Computed values

Within HSE06, Cd3S4TeZn2 (I-4m2, #119) is found to have a theoretical lowest direct band-gap energy E_dir of 1.607 eV. Au2In2Ni3 (Cm, #8) was studied in PBE, where its V/N equals 17 A^3/atom. B5Hf4Ti (Immm, #71) was studied in PBEsol, where its ΔHf equals -0.4 eV per atom. Within SCAN, cubic strontium tin oxide (Pm-3m, #221) (under an applied pressure of 4 GPa) is found to have a V/N of 13 A^3/atom. When SrSnO3 (Pnma) at ambient pressure is measured, the volume is 13.07 Å³/atom (diffraction). O2PbSTi (Pmm2, #25) (under an applied pressure of 6 GPa) was studied in HSE06, where its theoretical lowest direct band-gap energy E_dir equals 1.021 eV. Within GFN1-xTB (tight binding), ZrTi3O8 (Pmmm) is found to have a mh* (harmonic average over directions) of 0.906 m_0. CCa3Te (Pm-3m, #221) (under uniaxial strain of -1.5% in the [001] direction) was studied in RPBE, where its minimum optical phonon frequency ω_min at the Γ point (imaginary modes negative) equals 50.90 cm^-1. Within r²SCAN+D4, GaAl2As3 (Imm2) (+3% biaxial strain in the (001) plane) is found to have a theoretical lowest direct band-gap energy E_dir of 1.497 eV. CoMo (R-3m) was studied in WC (remark: not the ground state), where its density of states N(E) averaged over approximately EF ± 0.2 eV equals 1.189 states/eV per atom, its mean Fermi velocity ⟨vF⟩ equals 4.300 10⁵ m/s, its spin polarisation near the Fermi level equals -2.71 % and its largest local spin magnetic moment μ_spin equals 0.397 Bohr magnetons. h-boron nitride (biaxial ε∥ = +1%, (0001) plane) was studied in GW (G0W0 from LDA), where its theoretical lowest direct band-gap energy E_dir equals 4.845 eV. Measurements on BN (hexagonal (layered), P63/mmc) find a smallest direct gap of 6.42 eV (film, 300 K, photocurrent excitation spectroscopy). C5HfWZr3 (R3m, #160) was studied in PET-OMAD-S (machine-learned potential), where its V/N equals 12 A^3/atom. TaWMo2Si8 (Pmmm) (+0.75% biaxial strain in the (100) plane) was studied in r²SCAN, where its theoretical band-gap energy equals 0.0 eV. Within PW91, In5NSb4 (R3m, #160) is found to have a V/N of 33 A^3/atom. Within HSE03, In5AlP5As (P3m1) (+2.4% uniaxial strain along [1-100], other dimensions held) is found to have a theoretical lowest direct band-gap energy E_dir of 0.967 eV. Within LDA, CoFe4 (Fmmm, #69) is found to have a theoretical band-gap energy of 0.0 eV. hafnium zirconate (I4_1md, #109) was studied in PBE, where its ΔHf equals -3.4 eV per atom. Within PBE, PbSe3Sn2 (P-3m1, #164) is found to have a minimum optical phonon frequency ω_min at the Γ point (imaginary modes negative) of 11.47 cm^-1. Within PBEsol, Co8GeSi3 (Pm, #6) (AFM stacking of FM (010) layers) is found to have a theoretical density of 8.323 g/cm3 and a mean NN distance of 2.294 Å. Within HSE06@PBE, a 2D sheet of Ga2SeTe (remark: doubtful) is found to have an electron affinity of 3.7 eV. MoO12W3 (Cm, #8) (under uniaxial strain of -1.2% in the [100] direction) was studied in PBEsol (remark: doubtful), where its me* equals 0.36 m_0. HfS2Se2Sn (Pm, #6) was studied in HSE06, where its theoretical band-gap energy equals 0.0 eV. CGe3PbSi3 (Pmm2, #25) was studied in PBE, where its density of states N(E) averaged over approximately EF ± 0.2 eV equals 0.201 states/eV per atom. Sn5Se2Te3 (R-3m) (+2.4% uniaxial strain along [0001]) was studied in PBEsol, where its elastic strain energy equals 1.975 meV atom⁻¹ and its uniaxial stress (tension positive) equals 0.908 GPa. Within PBE, NbO4Ti (I-4m2, #119) (cell parameters taken from NbWO4) is found to have a density of states N(E) averaged over approximately EF ± 0.2 eV of 0.549 states/eV per atom.